orthorhombic Ge₂IrNi (100) surface (space group Pmn2₁), 7.2-Å-thick slab by DFT-PBEsol => surface energy 1.85 J/m²
Cr2Te3 (space group R-3) by DFT-PBE => volume 25.3 Å³ per atom [experimental value: Cr2Te3 (P-31c): volume 24.27 Å³/atom (diffraction)]
wittichenite BiCu₃S₃, selenium atom occupying a sulfur lattice site (SeS) (site 2 of 3), on 1 of 12 sublattice sites by DFT-PBE => substitution energy 0.14 eV
trigonal C₅Si₃ (space group P3m1) by DFT-PBE (remark: doubtful) => energy of mixing from C and Si in the P63/mmc structure 209.5 meV/atom
MnS2 (space group Pa-3) by DFT-PBEsol => lattice constant a 5.435 Å, density 4.925 g/cm³, mean distance to the nearest neighbour 2.259 Å, shortest distance between two atoms 2.257 Å [experimental value: MnS2 (hauerite, Pa-3): density 3.46 g/cm³ (from specific gravity)]
tetragonal InN₂Sc (space group P4/mmm), sulfur atom occupying a nitrogen lattice site (SN) (next to 2 In and 4 Sc), on 1 of 16 sublattice sites by DFT (r2SCAN) => substitution energy 1.12 eV
SiGe (space group Imm2), neutral Si vacancy, 32-atom cell, Ge-rich by DFT (LDA) (remark: doubtful: it includes the strain energy of another functional's geometry) => defect formation energy 3.17 eV
Mg3ZnTe2Se2 (space group Cmmm) by DFT-PBEsol => theoretical band gap 0.00 eV
trigonal AsGaInSb (space group P3m1), selenium atom occupying an antimony lattice site (SeSb), on 1 of 9 sublattice sites by PET-OMat-S (machine-learned potential) => substitution energy -0.49 eV
ClNa by MACE-MPA-0 (machine-learned potential) => volume 23.3 Å³ per atom [experimental value: volume 22.42 Å³/atom (295 K, diffraction)]
CsH2PO4 (space group P21/m), Ge substituting for P, 1 in 4 by DFT (r2SCAN) => net spin moment of the cell 1 μB, largest spin moment on one atom 0.338 μB
Al3InN4 (space group Cm), (010) surface, 6.4 Å film by DFT-PBEsol => electron affinity 3.86 eV
orthorhombic C₂Hf₃N (space group Immm) by PET-OMat-S (machine-learned potential) => volume 12.3 Å³ per atom
rhombohedral CdPbSSe (11-20) surface (space group R3m), 4.1-Å-thick slab by PET-OMAD-S (machine-learned potential) => surface energy 0.23 J/m²
tetragonal K₅Te₃ (space group I4/m), neutral missing potassium atom (VK) (6-fold site), 32-atom host supercell by DFT-PBE => net spin moment of the cell 1 μB, largest spin moment on one atom 0.165 μB
tetragonal AlCoNiTi (110) surface (space group P4mm), 6.3-Å-thick slab by DFT-PBE => mean distance to the nearest neighbour 2.457 Å, distance between the film's outermost nuclei 4.347 Å, shortest distance between two atoms 2.368 Å
monoclinic Al₅GaN₆ (space group Cm), carbon atom occupying a nitrogen lattice site (CN) (site 2 of 6), on 1 of 18 sublattice sites by mBJ => net spin moment of the cell 1 μB, largest spin moment on one atom 0.345 μB
cubic CuS₂ (space group Pa-3), chlorine atom occupying a sulfur lattice site (ClS), on 1 of 16 sublattice sites by DFT-PBEsol => density of states within about 0.4 eV of the Fermi level 0.474 states/eV per atom
S₄Se₂Sn₃, chlorine atom occupying a sulfur lattice site (ClS) (site 2 of 4) in a sheet, on 1 of 12 sublattice sites by DFT-PBEsol (remark: doubtful) => substitution energy -0.65 eV
InGaS2, sheet by DFT-PBEsol (remark: doubtful) => electron affinity 4.55 eV
C1b MnNiSb by DFT-PBEsol (remark: doubtful: the average over energy may be far from the value at the Fermi level itself, and can even change the other way) => spin polarisation near the Fermi level 93.46 %
orthorhombic O₃SiZn (space group Imm2), phosphorus atom occupying an oxygen lattice site (PO) (site 3 of 4), on 1 of 30 sublattice sites by r2SCAN+D3(BJ) (remark: doubtful: it includes the strain energy of another functional's geometry) => substitution energy 6.35 eV
phenacite-type Ge₃N₄ (0001) surface, 4.6-Å-thick slab by HSE06@PBE => ionization potential 6.91 eV
tetragonal CuMnZn₂ (space group P4/mmm) by DFT-PBE => net moment 0.68 μB per atom